compound, space group, system, method, calculated E_g (direct) [eV], experiment
rhombohedral double perovskite Ba2BiTaO6, -, -, PBE0@PBE, 4.428, "Ba2BiTaO6 (R-3): band gap = 3.2 eV (film, 40 nm, optical absorption)"
ordered Sn0.25Si0.75C, "P-43m, No. 215", "(111)-plane biaxial strain: +1%, cell clamped out of plane", mBJ+SOC, 2.345, -
Ag5NS4Cl2, Amm2, -, PBEsol, 0.794, -
BiSbS3, -, "sheet, biaxial strain ε_∥ = -1.6%", HSE06@PBE, 1.751, -
ScInGaAlO6, R3, +3% biaxial strain in the (0001) plane, r2SCAN, 3.219, -
TiNiSi, "F-43m, No. 216", uniaxial strain ε = -0.8% along [111], HSEsol, 1.714, -
ordered Ge0.5Si2.5N4, "I-4, No. 82", +1% (110) biaxial strain, HSE06@PBE, 5.238, -
CrSi2, "P6422, No. 181", uniaxial strain ε = -1.2% along [0001], GW (G₀W₀@PBE), 0.636, unstrained CrSi2 (P6222): smallest direct gap = 0.67 eV (optical absorption)
KTlBr2, "P-3m1, No. 164", -, GW (G₀W₀@PBE), 5.072, -
TiSiC2, "P3m1, No. 156", at 12 GPa, r2SCANh, 2.233, -
CdZn4Te5, I-4m2, -, B3LYP, 1.923, -
ilmenite-type MgSiO3, -, +1.5% (0001) biaxial strain, HSE06+D3(BJ)-ATM, 7.625, "unstrained MgSiO3 (enstatite, Pbca): band gap = 8.8 eV (300 K, normal-incidence specular reflectance)"
Ca2TiSnO6, "R3m, No. 160", lattice fixed to that of Pb2TiSnO6, HSE06, 4.415, -
ScSbTe3, "R3m, No. 160", -, r2SCAN+rVV10, 0.583, -
Zn2GaSc3O8, "Cm, No. 8", -, PBEsol, 2.549, -
Sr2ZrTiO6, P4/mmm, -, HSE06, 3.664, -
WSe2, -, sheet, HSEsol, 1.983, -
MgSnN2, "P3m1, No. 156", at 12 GPa, HSE06, 1.109, "MgSnN2 (alloy, Fm-3m) at ambient pressure: band gap = 2.3 eV"
BN, P-6m2, -, GW (G₀W₀@PBE), 6.104, "BN (hexagonal (layered), P63/mmc): smallest direct gap = 6.42 eV (film, 300 K, photocurrent excitation spectroscopy)"
ordered Cd0.5Zn0.5Ga2O4, "F-43m, No. 216", -, PBEsol, 2.017, -
ordered In0.5Al0.5N, "P3m1, No. 156", -1% (0001) biaxial strain, HSEsol, 1.868, "In0.5Al0.5N (alloy, wurtzite, P63mc): optical gap = 2.56 eV (film, sputtered on sapphire, degenerate n-type 10^20-10^21 cm-3, Burstein-Moss shifted)"
GeBiSbS4, "R3m, No. 160", -1% (0001) biaxial strain, revTPSS, 0.225, -
Lu4O3Se3, "Cm, No. 8", -, PBE, 1.765, -
SiC, "P63mc, No. 186", -0.5% (0001) biaxial strain, HSE06@PBE, 4.134, "unstrained SiC (cubic, F-43m): smallest direct gap = 6.0 eV (300 K)"
ilmenite-type LiTaO3, -, -, GW (G₀W₀@PBEsol), 6.450, LiTaO3 (R3c): smallest direct gap = 4.9 eV (298 K)
LiGaO2, "P41212, No. 92", -, HSE06, 5.081, "LiGaO2 (Pna21): band gap = 5.6 eV (powder, optical band gap)"
In2AlSbAs2, "I-4m2, No. 119", -, PBE0, 1.003, -
CdI2-type MgCl2, -, -, PBEsol+D3(BJ), 5.578, MgCl2 (R-3m): band gap = 9.2 eV
ZrSn3S6Se2, "Cm, No. 8", -, PBEsol, 0.320, -
HfGeO4, "I41/a, No. 88", -, HSE06@PBE, 6.318, -
ordered PbSe0.6Te0.4, "C2/m, No. 12", -1% (001) biaxial strain, PBEsol, 0.325, -
Cd2ZnTe3, "P63mc, No. 186", -, PBEsol, 0.495, -